{"formula": "B3 CaTe", "xc": "r2SCAN", "crystallographic density D_x [g/cc]": 3.14, "cohesive energy per atom [eV atom⁻¹]": 3.82, "experiment": "CaTe (B1, Fm-3m): density = 4.33 g/cm³; CaTe (Fm-3m): cohesive energy = 662 kJ/mol (heats of formation)"}
{"formula": "Ag4In3Sn2 intermetallic", "sg": "No. 194", "xc": "r2SCAN", "E_form [eV atom⁻¹]": 0.03}
{"formula": "Gd2Ti5Te12 (gadolinium titanium telluride)", "sg": "No. 147", "xc": "r²SCAN+rVV10", "crystallographic density D_x [g/cc]": 6.24, "ΔE vs. competing phases [meV/atom]": 67, "cohesive energy per atom [eV atom⁻¹]": 4.32, "N(E_F) [per eV per atom]": 0.16}
{"formula": "LiCrBO4", "sg": "No. 82", "xc": "PBE", "average volume per atom [Å³/atom]": 10.6}
{"formula": "MnZn2 intermetallic", "sg": "No. 191", "xc": "PBE", "maximum atomic magnetic moment μ_max [μ_B]": 3.31, "J_s [T]": 0.00, "magnitude of the spin polarisation P at the Fermi energy [%]": 0.0, "E(lowest non-FM order) − E(FM) [meV per magnetic atom]": -44}
{"formula": "Ba2AlSbO6", "sg": "No. 225", "xc": "r²SCANh", "magnetic moment [μB/atom]": 0.00}
{"formula": "As4S4·2H2O", "sg": "No. 1", "xc": "r²SCAN+D4", "E_form [eV atom⁻¹]": -0.51}
{"formula": "NaTl2RhF6 (sodium thallium rhodium fluoride)", "sg": "No. 225", "xc": "r2SCAN", "rigidity modulus [GPa]": 22.9, "Young modulus [GPa]": 60}
{"formula": "Mn2ThO6 (manganese thorium oxide)", "sg": "No. 162", "xc": "r2SCAN", "magnetic moment [μB/atom]": 0.00}
{"formula": "Sc5In3 intermetallic", "sg": "No. 166", "xc": "r2SCAN", "average volume per atom [Å³/atom]": 23.1}
{"formula": "cubic Pb2MgWO6", "xc": "HSE06", "computed bandgap energy [eV]": 3.52}
{"formula": "RaVN2F4", "sg": "I-4m2", "xc": "HSE06", "average volume per atom [Å³/atom]": 16.1}
{"formula": "Cs2PdC2 (cesium palladium carbide)", "sg": "No. 164", "xc": "HSE06", "computed bandgap energy [eV]": 2.59}
{"formula": "SnBiAsTe", "sg": "R3m", "xc": "r²SCAN+rVV10", "average volume per atom [Å³/atom]": 29.6}
{"formula": "Cd2Mn3O8", "sg": "C2/m", "xc": "PBEsol", "average volume per atom [Å³/atom]": 11.1, "experiment": "volume = 11.22 Å³/atom (diffraction)"}
{"formula": "HfIr3B2 (hafnium iridium boride)", "sg": "No. 191", "xc": "r2SCAN", "average volume per atom [Å³/atom]": 12.8}
{"formula": "Ca3HgTl intermetallic", "sg": "No. 107", "xc": "PBEsol", "E_form [eV atom⁻¹]": -0.47}
{"formula": "Cs2NaWBr6", "sg": "Fm-3m", "xc": "r²SCAN+rVV10", "average volume per atom [Å³/atom]": 32.3}
{"formula": "Sr3NiTa2O9 (strontium nickel tantalum oxide)", "sg": "No. 164", "xc": "r²SCAN+U", "maximum atomic magnetic moment μ_max [μ_B]": 1.72, "J_s [T]": 0.00, "E(lowest non-FM order) − E(FM) [meV per magnetic atom]": -1}
{"formula": "KGdPt4 intermetallic", "sg": "No. 216", "xc": "r2SCAN", "magnetic moment [μB/atom]": 1.22}
{"formula": "Cs2KAs (cesium potassium arsenide)", "sg": "No. 194", "xc": "PBE", "computed bandgap energy [eV]": 0.07}
{"formula": "NaMnB2O5", "sg": "C2/c", "case": "element: Na", "xc": "r2SCAN", "computed bandgap after full sodium extraction [eV]": 2.29}
{"formula": "Mg3MnO4", "sg": "Pm-3m", "xc": "r²SCAN+rVV10", "rigidity modulus [GPa]": 112, "Young modulus [GPa]": 275}
{"formula": "CaAuGa3 intermetallic", "sg": "No. 107", "xc": "r2SCAN", "magnetic moment [μB/atom]": 0.00}
{"formula": "Zn2Ni3FeO8 (zinc nickel iron oxide)", "sg": "No. 12", "xc": "r2SCAN", "crystallographic density D_x [g/cc]": 5.82, "ΔE vs. competing phases [meV/atom]": 20, "cohesive energy per atom [eV atom⁻¹]": 4.52, "N(E_F) [per eV per atom]": 0.15}
{"formula": "EuAuSi (europium gold silicide)", "sg": "No. 194", "xc": "r2SCAN", "incompressibility [GPa]": 73}
{"formula": "B2S2O9", "sg": "C2", "xc": "r2SCAN", "crystallographic density D_x [g/cc]": 2.65, "ΔE vs. competing phases [meV/atom]": -57, "cohesive energy per atom [eV atom⁻¹]": 5.11}
{"formula": "InBi", "sg": "P4/nmm", "xc": "r2SCAN", "average volume per atom [Å³/atom]": 31.6, "experiment": "volume = 29.88 Å³/atom (diffraction)"}
{"formula": "LuTaOs2", "sg": "Fm-3m", "xc": "r2SCAN", "magnetic moment [μB/atom]": 0.00}
{"formula": "MgNi2Ga intermetallic", "sg": "No. 225", "xc": "PBE", "crystallographic density D_x [g/cc]": 6.75, "ΔE vs. competing phases [meV/atom]": 7, "cohesive energy per atom [eV atom⁻¹]": 3.73, "N(E_F) [per eV per atom]": 0.59}
{"formula": "Ru3ZnSi2 (ruthenium zinc silicide)", "sg": "No. 123", "xc": "r2SCAN", "E_form [eV atom⁻¹]": -0.50}
{"formula": "Cs4CrAgAs3 (cesium chromium silver arsenide)", "sg": "No. 11", "xc": "r2SCAN", "magnetic moment [μB/atom]": 0.00}